SevenNet-l3i5 (machine-learned potential) gives AlGa2InO6 (Cm, monoclinic) a softest optical mode frequency at q = 0 (negative if unstable) of 69.70 cm-1. MACE-MPA-0 (machine-learned potential) predicts that Sn2GeSiO8 (Pmmm) (-1% biaxial strain in the (100) plane) has a volume per atom of 10.7 A^3/atom. DFT-PBEsol gives Co3NiPt (P3m1, trigonal) (in the unit cell of PtNiAl3) (remark: doubtful: a control may not isolate what it is meant to, or may not be quite as described) a density of states within about 0.2 eV of the Fermi energy of 1.432 states/eV per atom. PBE+D3(BJ) predicts that InLiCs2I6 (P4/mmm, tetragonal) (remark: doubtful) has a density of states within about 0.2 eV of the Fermi energy of 0.158 states/eV per atom. DFT-PBEsol gives MnFePtCo (P4mm) (+1.2% biaxial strain in the (100) plane) (remark: doubtful) a density of states within about 0.4 eV of the Fermi energy of 0.960 states/eV per atom, a maximum local spin moment of 3.192 μB, an E_strained − E_unstrained of 3.631 meV/atom and an average in-plane normal stress (+ tensile, − compressive) of 4.000 GPa. rev-vdW-DF2 gives BAs (P63/mmc, hexagonal) (remark: doubtful) a unit-cell edge length c of 7.448 Å. DFT-PBEsol predicts that RuW7 (P-4m2, tetragonal) (remark: doubtful) has a density of states within about 0.2 eV of the Fermi energy of 0.686 states/eV per atom. PET-OMat-S+D3(BJ) (machine-learned potential) gives BiSbSeTe2 (Cm, monoclinic) (+3% biaxial strain parallel to (001)) a volume per atom of 31.9 A^3/atom. PET-OMAD-S (machine-learned potential) predicts that LiRuCd2 (Fm-3m) has an enthalpy of formation of 0.09 eV atom⁻¹. GFN1-xTB (tight binding) gives Ti3NbO8 (P2/m, monoclinic) (-1% biaxial strain parallel to (010)) a density of states within about 0.4 eV of the Fermi energy of 0.338 states/eV per atom, an E_strained − E_unstrained of 1.610 meV/atom and an average in-plane normal stress (+ tensile, − compressive) of -2.402 GPa. DFT-PBE gives AlSc4InSb6 (Cm, monoclinic) a ρ_calc of 4.123 g/cm^3, an average nearest-neighbor distance ⟨d_NN⟩ of 2.807 Å, a cell parameter a of 15.54 Å, a unit-cell edge length b of 4.596 Å, a unit-cell edge length c of 13.15 Å and a β angle of the conventional unit cell of 115.6 deg. PET-MAD-S 1.6 (machine-learned potential) gives AgNaCl2 (P-3m1, trigonal) (-0.75% biaxial strain parallel to (0001)) an E_strained − E_unstrained of 0.284 meV/atom and an average in-plane normal stress (+ tensile, − compressive) of -0.279 GPa. DFT (r2SCAN) gives CdO (F-43m) a bulk modulus B of 106 GPa. Measurements on CdO (Fm-3m) find a bulk modulus of 140 GPa. DFT-PBE predicts that Sr3ZrTi2O9 (P4/mmm) (-3% biaxial strain in the (001) plane) has a strain along the (001) plane normal of 1.811 %. PET-OMAD-S (machine-learned potential) gives PbIr (P6/mmm, hexagonal) an enthalpy of formation of 0.35 eV atom⁻¹. DFT-PBEsol gives zincblende BeSe (F-43m, cubic) (under uniaxial strain of -1.2% in the [111] direction) a cell parameter a of 5.116 Å, a ρ_calc of 4.365 g/cm^3, an average nearest-neighbor distance ⟨d_NN⟩ of 2.205 Å, a shortest Se–X distance (X in the first shell) of 2.205 Å, a maximum first-shell Se–neighbour separation r_max of 2.219 Å and an avg. transverse strain ε_T of 0.214 %. In experiments on unstrained BeSe (F-43m), a = 5.148 Å. In experiments on unstrained BeSe (zincblende, F-43m), the density is 4.32 g/cm³ (calculated (X-ray) density).